DFT results

[PW91] SrFeO2 (P4/mmm): volume = 14.0 Å³ per atom; vs observed: volume = 13.84 Å³/atom (diffraction)
[PET-OMAD-S (machine-learned potential)] Co3RhAl4 (Im-3m), biaxially strained by -1.5% in the (110) plane: energy relative to the unstrained cell = 6.671 meV/atom, mean in-plane stress, positive in tension = -6.274 GPa